{"compound": "bismuth(III) iodide", "space_group": "P-3", "system": "biaxial ε∥ = +2.4%, (0001) plane", "experiment": "unstrained BiI3 (P-3): volume = 41.94 Å³/atom (diffraction)", "method": "PET-OMAD-S+D3(BJ) (machine-learned potential)", "cell volume per atom [A^3/atom]": 42}
{"compound": "face-centered cubic elemental cadmium", "experiment": "Cd (distorted hexagonal, P63/mmc): density = 8.65 g/cm³", "method": "r²SCAN", "crystal density [g cm⁻³]": 8.599, "mean nearest-neighbour distance [Å]": 3.131, "a-axis length [Å]": 4.428, "minimum nearest-neighbour distance for Cd [Å]": 3.131}
{"compound": "Hf2ZrVO8", "space_group": "Pmm2", "method": "revTPSS", "largest local magnetic moment (spin contribution) [μ_B]": 1.048}
{"compound": "ordered Cd0.8Hg0.2S", "space_group": "P6_3mc", "method": "PET-OMAD-S (machine-learned potential)", "ΔEf [eV/atom]": -0.5}
{"compound": "In2AlPSb2", "space_group": "Cm", "system": "biaxial ε∥ = +1.6%, (001) plane", "method": "GGA-PBE", "computed electronic band gap [eV]": 0.0}
{"compound": "vanadium(IV) selenide", "system": "two-dimensional structure", "method": "WC", "density of states N(E) averaged over approximately EF ± 0.2 eV [states/eV per atom]": 0.841}
{"compound": "YbNi2SiGe", "space_group": "I4mm", "method": "r²SCAN", "remark": "doubtful: it includes the strain energy of another functional's geometry", "ΔEf [eV/atom]": -0.7}
{"compound": "SrPb", "space_group": "Cmcm", "method": "GGA-PBE", "density of states N(E) averaged over approximately EF ± 0.2 eV [states/eV per atom]": 0.451, "direction-averaged Drude plasma frequency [eV]": 2.914, "mean ρ0 × λ over crystal directions [10⁻¹⁶ Ω m²]": 34.12}
{"compound": "ScHf2Nb", "space_group": "Pmm2", "system": "biaxial ε∥ = -1.5%, (001) plane", "method": "GGA-PBE", "a-axis length [Å]": 3.071, "lattice constant b [Å]": 4.914, "lattice constant c [Å]": 5.627, "crystal density [g cm⁻³]": 9.677, "mean nearest-neighbour distance [Å]": 3.006, "minimum first-shell coordination distance d_min of Hf [Å]": 2.968}
{"compound": "GeSi2", "space_group": "P3m1", "system": "+1% uniaxial deformation along [0001]", "method": "PW91", "CBM effective mass [mₑ]": 0.28}
{"compound": "TiBiFe2O6", "space_group": "R3", "method": "GGA-PBEsol", "cell volume per atom [A^3/atom]": 11}
{"compound": "GaSc3O6", "space_group": "R3", "system": "+2% biaxial strain in the (0001) plane, other dimensions held", "method": "rev-vdW-DF2", "direction-averaged hole mass mh (harmonic mean) [mₑ]": 1.227}
{"compound": "sodium chromium oxide", "space_group": "C2/m", "system": "biaxial ε∥ = +3%, (001) plane", "method": "PET-OMat-S (machine-learned potential)", "strain energy Es [meV/atom]": 19.10, "avg. in-plane stress (+ = tension) [GPa]": 9.035}
{"compound": "Ag3Au3Sn2", "space_group": "Pm", "method": "LDA+SOC", "density of states N(E) averaged over approximately EF ± 0.2 eV [states/eV per atom]": 0.303}
{"compound": "Ba2ZrTiO6", "space_group": "Pmm2", "system": "biaxial ε∥ = -1.5%, (001) plane", "method": "AM05", "computed min. direct gap [eV]": 2.807}
{"compound": "RuSi2", "space_group": "Fm-3m", "system": "keeping the CoSi2 lattice", "method": "GGA-PBE", "mean nearest-neighbour distance [Å]": 2.326, "Ru-site bond length averaged over the 8 nearest neighbours [Å]": 2.326}